First-principles data

Compound, Space group, System, Theory, Remark, Result, measured
cubic TaIrCo4, "F-43m, #216", -, PET-OMat-S (machine-learned potential), -, GH 89.60 GPa; aggregate Young's modulus Y (VRH) 233.2 GPa; elastic tensor component C11 318.2 GPa; elastic tensor component C12 134.2 GPa; elastic tensor component C44 88.06 GPa; Poisson's ratio (Hill) 0.301, -
hexagonal CaRh3Sn2, "P6mm, #183", -, LDA, doubtful: it includes the strain energy of another functional's geometry, formation energy per atom -0.57 eV/atom, -
W2TaVC2, Cm, -, r2SCAN+SOC, -, density of states within about 0.2 eV of the Fermi energy 0.546 states/eV per atom, -
cubic Na2LiSb, "F-43m, #216", -, PBEsol, doubtful, average ε∞ 9.650; mean long-wavelength refractive index 3.106, -
hexagonal Ni3N, -, -, PET-OMAD-S (machine-learned potential), without LO-TO splitting, highest-frequency Γ mode without LO–TO splitting 627 cm^-1, -
tetragonal BaRuN, "P4_2/mmc, #131", -, r2SCAN+SOC, -, density of states within about 0.2 eV of the Fermi energy 0.427 states/eV per atom, -
orthorhombic YScB4, "Pmmm, #47", 1/1 superlattice, vdW-DF2, -, atomic volume 11.5 A^3/atom, -
trigonal TlCdAsCl6, "P312, #149", -, PBEsol, -, atomic volume 29.2 A^3/atom, -
trigonal MgZn2O3, "P-3m1, #164", -, r2SCAN, -, mass density 5.853 g/cm^3; average nearest-neighbor distance 2.117 angstrom; length of lattice vector a 3.008 angstrom; lattice parameter c 7.350 angstrom; average Zn-site bond length (6 nearest neighbors) 2.139 angstrom, -
hexagonal Ta4GeSiN2, "P-6m2, #187", -, HISS+SOC, -, calculated energy gap 0.00 eV, -
monoclinic VRh, "P2/m, #10", -, LDA, -, atomic volume 12.9 A^3/atom, VRh (P4/mmm): volume 13.58 Å³/atom (diffraction)
rhombohedral MgPb3SnSe5, "R3m, #160", -, rev-vdW-DF2, doubtful: it includes the strain energy of another functional's geometry, formation energy per atom -0.68 eV/atom, -
hexagonal ordered ScTe0.5S0.5, "P6_3/mmc, #194", "(0001) biaxial strain, ε = -3.6%", SCAN, -, atomic volume 20.1 A^3/atom, -
tetragonal ordered Pd4Te0.5S0.5, "P-4, #81", -, WC, -, density of states within about 0.2 eV of the Fermi energy 0.486 states/eV per atom, -
V6Nb, R-3, on the lattice of Ta6Nb, MACE-MPA-0 (machine-learned potential), without LO-TO splitting, highest-frequency Γ mode without LO–TO splitting 114 cm^-1, -
tetragonal CoPt2Ni, "P4/mmm, #123", -, LDA, -, atomic volume 12.6 A^3/atom, -
monoclinic PbCdSn2Se4, "C2/m, #12", "(010) biaxial strain, ε = +3%", PET-OMat-S (machine-learned potential), without LO-TO splitting, highest-frequency Γ mode without LO–TO splitting 137 cm^-1, -
monoclinic Hg3Zn3Se4Te2, "Cm, #8", at 2 GPa, PBEsol, -, atomic volume 26.4 A^3/atom, -
SrMg2PtGe, I4mm, -, SG4, -, density of states within about 0.2 eV of the Fermi energy 0.459 states/eV per atom, -
tetragonal ordered Sc0.5Al0.5N, "P-4m2, #115", "(110) biaxial strain, ε = -1%", r2SCAN, -, E_strain 1.468 meV atom⁻¹; average in-plane stress (σxx + σyy)/2 (tensile > 0) -1.849 GPa, -
full-Heusler CrCo2Al, -, "(001) biaxial strain, ε = +1%", HSE06, without LO-TO splitting, highest-frequency Γ mode without LO–TO splitting 352 cm^-1, -
γ-InSe, -, +3.38% shear deformation between [1-100] and [11-20], PET-OMat-S+D3(BJ) (machine-learned potential), -, lowest Γ-point phonon frequency excluding acoustic modes (imaginary reported as negative) 28.67 cm^-1, -
Li2TiN2, P-3m1, -, r2SCAN+D3(BJ)-ATM, -, static εr 128.1, -
tetragonal InPdAu6, "I4/mmm, #139", -, r2SCAN, -, mass density 16.63 g/cm^3; average nearest-neighbor distance 2.870 angstrom; length of lattice vector a 4.057 angstrom; lattice parameter c 17.02 angstrom; average In-site bond length (12 nearest neighbors) 2.906 angstrom, -